Computed values

r2SCAN predicts that InAuPdSb (#156) has a density of states within about 0.2 eV of the Fermi level of 0.337 states/eV per atom and a mean Fermi velocity of 8.859 10⁵ m/s. r2SCAN gives L12 ScAl3 (Pm-3m) a volume of 17 Å³ per atom. PBEsol gives LaBr3 (P63/m) (on the lattice of LaCl3) an elastic constant C33 of 103.0 GPa, an elastic constant C44 of 45.38 GPa, a Poisson's ratio (Hill average) of 0.338, a longitudinal speed of sound in a polycrystal of 4.003 km/s, a transverse speed of sound in a polycrystal of 1.979 km/s and an elastic Debye temperature of 224.0 K. PET-OMAD-S (machine-learned potential) gives SrMg2Si2 (P-3m1) an energy of formation of -0.1 eV per atom. PBE predicts that cubic antiperovskite MgCNi3 has a volume of 11 Å³ per atom. PET-OMat-S (machine-learned potential) predicts that β-LiAl (Fd-3m) (+3% uniaxial strain along [111]) has a volume of 16 Å³ per atom. In the lab, unstrained TaC (fcc, Fm-3m) shows a resistivity of 30 μΩ cm (293 K) and a resistivity of 30 μΩ cm (pyrolytic deposit). In the lab, unstrained TaC (rock salt, Fm-3m) shows an electron–phonon coupling constant of 0.65 (powder, by McMillan's formula, specific heat and Tc with McMillan formula). r2SCAN predicts that rock-salt TaC (Fm-3m) (+1.6% biaxial strain in the (001) plane, other dimensions held) has a lowest optical phonon at the zone centre (negative if imaginary) of 486.4 cm⁻¹, a resistivity from phonons at 300 K (in the basal plane) of 29.22 μΩ cm, a resistivity from phonons at 300 K (along c) of 21.42 μΩ cm, an electron-phonon coupling constant λ of 1.207 and an electrons' mean free path at 300 K of 2.838 nm. SCAN gives NaNSiO (#160) (remark: doubtful: the gap is so narrow that the bands may be crossed or inverted) a computed band gap of 0.1 eV.